{"formula": "scandium orthotantalate (ScTaO4)", "sg": "Cmmm, orthorhombic", "case": "ε_[010] = +2%, uniaxial", "xc": "SevenNet-0 (machine-learned potential)", "V/N [Å^3/atom]": 12.4}
{"formula": "Ti2MnFe", "sg": "P4/mmm, tetragonal", "case": "P4/mmm atomic arrangement with 67% mixed pairs", "xc": "PBEsol", "energy relative to the Fm-3m ordering [meV atom⁻¹]": -3.138}
{"formula": "TaWC2", "sg": "Imm2", "case": "on the lattice of TaWN2", "xc": "MACE-MPA-0 (machine-learned potential)", "shear modulus (VRH average) [GPa]": 206.6, "E_Hill [GPa]": 548.4, "Poisson's ratio (Voigt–Reuss–Hill average)": 0.327, "polycrystalline longitudinal sound velocity [km/s]": 7.181, "isotropic aggregate VS [km/s]": 3.638, "θD^el [K]": 557.2}
{"formula": "Ag2HgZrS2Te2", "sg": "C2, monoclinic", "xc": "r2SCAN", "crystallographic density Dx [g/cm^3]": 5.930, "average distance from each atom to its closest neighbor [Å]": 2.569, "lattice parameter along the a axis [Å]": 13.67, "lattice parameter b [Å]": 6.175, "unit cell dimension c [Å]": 6.066, "conventional unit cell angle β [degrees]": 115.3}
{"formula": "Mn3Sn", "sg": "Pm-3m, cubic", "xc": "PBEsol", "remark": "not the ground state", "elastic modulus C12 [GPa]": 120.6, "elastic modulus C44 [GPa]": 121.2, "largest atomic spin magnetic moment [Bohr magnetons]": 1.997, "Poisson's ratio (Voigt–Reuss–Hill average)": 0.351, "polycrystalline longitudinal sound velocity [km/s]": 4.482, "isotropic aggregate VS [km/s]": 2.147, "experimental value": "Mn3Sn (P63/mmc): ordered moment = 3 μB (for Mn, by neutron diffraction)"}
{"formula": "Ge2H6O2Se", "sg": "Cmcm", "xc": "r2SCAN+D3(BJ)-ATM", "remark": "doubtful", "mh* (harmonic average over directions) [mₑ]": 1.264}
{"formula": "Ag5Au2", "sg": "C2/m", "case": "+2% biaxial strain in the (100) plane", "xc": "HSE06", "density of states within about 0.2 eV of the Fermi energy [states/eV per atom]": 0.229}
{"formula": "NiAuCu3In", "sg": "P-6m2, hexagonal", "xc": "PET-OMat-S (machine-learned potential)", "V/N [Å^3/atom]": 14.5}
{"formula": "Rb3CrTe4", "sg": "I-43m, cubic", "case": "-1.5% equibiaxial strain in (001)", "xc": "HSE12s", "magnetization M [Bohr magnetons per atom]": 0.12}
{"formula": "Zr3SiP", "sg": "Cmcm, orthorhombic", "xc": "SOGGA11", "E_f [eV per atom]": -1.10}
{"formula": "TaPtGe", "sg": "Pnma, orthorhombic", "xc": "PBEsol", "E_f [eV per atom]": -0.47}
{"formula": "ZnTaVO6", "sg": "Cm, monoclinic", "xc": "M06-SX", "calculated band gap [eV]": 4.53}